Simulation summary

compound, symmetry, functional, remark, incompressibility [GPa], lab value
Sr₂TeBr₂, No. 166, rVV10, -, 21, -
Al₃RhHf₂, No. 166, MACE-MPA-0 (machine-learned potential), -, 138, -
MgHgSe₂, No. 122, GGA-PBEsol, -, 49, -
ZrV4Ru5, P4/mmm, MACE-MPA-0 (machine-learned potential), -, 207, -
ZrGeO4, I41/a, r²SCAN, -, 228, bulk modulus = 238 GPa (high-pressure angle-dispersive powder X-ray diffraction)
La5P4S, I4/mmm, GGA-PBEsol, -, 81, -
SnBe₂SiAs₄, No. 82, PET-OMat-S (machine-learned potential), -, 67, -
AlAu₃Sr₂, No. 25, PET-OMAD-S (machine-learned potential), -, 53, -
GaCu₂BSe₃S, No. 6, PET-MAD-S 1.6 (machine-learned potential), -, 76, -
Sr2RhPtN, P4/mmm, PET-OMAD-S (machine-learned potential), -, 79, -
ZnAg₂Si₂, No. 12, GGA-PBEsol, -, 96, -
Pd₂RbCs₃H₈, No. 81, GGA-PBEsol, -, 13, -
BaSn3O4, P-62c, MACE-MPA-0 (machine-learned potential), -, 40, -
PtPd₅Cr₂, No. 139, GGA-PBEsol, not the ground state, 207, -
AgSbSe, Pnma, GGA-PBEsol, -, 45, -
titanium monoxide, No. 225, GGA-PBEsol, -, 249, -
IrTi₂Ge₂, No. 128, GGA-PBEsol, -, 176, -
WMo6, I4/mmm, EAM (force field), -, 276, -
Mg₆Se₄TeS, No. 8, SevenNet-0 (machine-learned potential), -, 44, -
ScNiPt4, Cmmm, MACE-MPA-0 (machine-learned potential), -, 181, -
NbHfCN, No. 99, GGA-PBEsol, -, 291, -
Ba2SrMg3O6, C2, r²SCAN, -, 88, -
NiCo₂Nb, No. 166, r²SCAN, doubtful, 227, -
AlZnNi₄Zr₂, No. 164, SevenNet-0 (machine-learned potential), -, 152, -
Ga₅P₂Sb₃, No. 160, GGA-PBEsol, -, 61, -
Sn₄AgMgBa₄, No. 8, PET-OMat-S (machine-learned potential), -, 30, -
Zn₃Hg₂Te₅, No. 119, Stillinger-Weber (force field), -, 48, -
GaRh₂CaSi, No. 129, GGA-PBEsol, -, 135, -
Sn₂PdMg₂, No. 141, GGA-PBEsol, -, 70, -
NiPt₂Co₅, No. 160, EAM (force field), -, 186, -
AcSrO₂I, No. 107, r²SCAN, -, 36, -
Zn₃AuMg₄, No. 166, GGA-PBEsol, -, 63, -